Calculated properties

ZrTi2SnS8 (space group P2/m), neutral Sn interstitial, 24-atom cell, from the pure elements by rVV10 → formation energy 0.36 eV
Fe4Co3 (space group No. 139), neutral antisite Fe on the Co sublattice (site 2 of 2), 35-atom simulation cell by GGA-PBEsol → density of states within about 0.4 eV of the Fermi level 0.771 states/eV per atom, spin polarisation near the Fermi level -48.35 %, net spin moment of the cell 79.28 μB, largest spin moment on one atom 2.752 μB
Co2Ni3As2, (010)-oriented film, thickness: approx. 11 Å, indexing: ordered cell, substitution: Ru for outermost Co by GGA-PBEsol → calculated band gap 0.00 eV
VCr4Al (space group No. 216) by GGA-PBEsol → density of states within about 0.4 eV of the Fermi level 0.610 states/eV per atom
CrPO5 (space group P4/n), sheet, 1 layer by r2SCAN+rVV10 → ionization potential 7.64 eV
Mg6IrPd2 (space group No. 164), neutral Pd monovacancy, 36-atom supercell, referenced to the pure elements by MS0 (remark: doubtful: it includes the strain energy of another functional's geometry) → formation energy 2.22 eV
Bi3SbAs4Se4 (space group No. 8) by GAM (remark: doubtful: it includes the strain energy of another functional's geometry) → energy of mixing from BiAsSe and SbAsSe in the C2/m structure 0.336 meV/atom
NiCu4Al2(11-20) slab (space group No. 160), slab thickness = 6.6 Å by GGA-PBEsol → work function 4.44 eV
Bi2Te2S (space group C2/m) by rev-vdW-DF2 → volume 31.7 Å³ per atom [experiment: Bi2Te2S (R-3m): volume 32.29 Å³/atom (diffraction)]
CeRuAsO (space group P4/nmm), (101) surface, 7.2 Å film by GGA-PBEsol (remark: doubtful) → density of states within about 0.2 eV of the Fermi level 1.744 states/eV per atom
Cu2VS4 (space group P-42m), sheet, 1 layer by optB86b-vdW → work function 6.09 eV
V3Ag2(110) slab (space group No. 139), slab thickness = 8.5 Å by GGA-PBEsol → density of states within about 0.2 eV of the Fermi level 0.804 states/eV per atom
Ir3Co4Pt(110) slab (space group No. 99), slab thickness = 3.7 Å by PET-OMat-S (machine-learned potential) → surface energy 2.46 J/m²
MgSc5Pt4 (space group P4/mmm) by r²SCAN → lattice constant a 3.337 Å, lattice constant c 16.82 Å
CsGaS3 (space group P21/c), Sn substituting for Ga, 1 in 8 by DD-PBE0 → calculated gap between filled and empty levels 1.943 eV, net spin moment of the cell 1 μB, largest spin moment on one atom 0.193 μB
CoZnSn(010) slab (space group No. 40), slab thickness = 8.1 Å by r²SCAN → mean distance to the nearest neighbour 2.458 Å, distance between the film's outermost nuclei 7.068 Å, shortest distance between two atoms 2.375 Å
BaInAs (space group No. 62) by vdW-DF2 → density of states within about 0.4 eV of the Fermi level 0.211 states/eV per atom
Rh2Ni3, (0001) film, about 10 Å thick ({111} on the underlying cubic axes), with Pt for the outermost Ni by HSE → calculated band gap 0.00 eV
SrIn2N2 (space group P63/mmc), neutral In vacancy, 40-atom cell, from the pure elements by r²SCAN → formation energy 4.49 eV
VTaC2 (space group P4mm), neutral Ta-on-V antisite (site 3 of 3), 48-atom cell, from the pure elements by PET-OMat-S (machine-learned potential) → formation energy -0.37 eV
Co8Al(110) slab (space group No. 139), slab thickness = 10.5 Å by r2SCAN+rVV10 → calculated band gap 0.00 eV
La2YNi2B2N3 (space group I4/mmm), (100) surface, 3.6 Å film by HSE → work function 2.65 eV
Ba4SrSn3O12 (space group No. 229) by vdW-DF-C09 → density of states within about 0.4 eV of the Fermi level 0.755 states/eV per atom
TlCdSbCl6(11-20) slab (space group No. 149), slab thickness = 13.7 Å by HSEsol → electron affinity 3.16 eV
ordered Sn2Cd0.5Hg0.5SeTe2 (space group No. 5) by GGA-PBEsol → formation energy -0.28 eV per atom
Rb2SrSn2Se4(010) slab (space group No. 12), slab thickness = 8.4 Å by GGA-PBEsol → ionization potential 4.09 eV
Li4Ge2S3O3 (space group No. 1) by PBEsol+D3 (remark: doubtful: it includes the strain energy of another functional's geometry) → energy of mixing from Li2GeO3 and Li2GeS3 in the Imm2 structure 115.3 meV/atom
Al4Te3S (space group Pm-3m) by MS2 (remark: doubtful: it includes the strain energy of another functional's geometry) → energy of mixing from AlTe and AlS in the Fm-3m structure 48.27 meV/atom
Ti2Nb3N5(100) slab (space group No. 12), slab thickness = 10.2 Å by r²SCAN → mean distance to the nearest neighbour 2.062 Å, distance between the film's outermost nuclei 9.515 Å, shortest distance between two atoms 1.992 Å
RbTlCdSe2 (space group C2/m) by LDA → calculated widest gap near the Fermi level 1.117 eV, calculated gap between filled and empty levels 1.117 eV
ordered Hg0.5Zn0.5Se (space group No. 156), substitutional Ga on the Zn site (site 4 of 4), on 1 of 12 sublattice sites by rev-vdW-DF2 → calculated gap between filled and empty levels 0.000 eV
PtPdV6SiGe3 (space group No. 6) by GGA-PBEsol → formation energy -0.36 eV per atom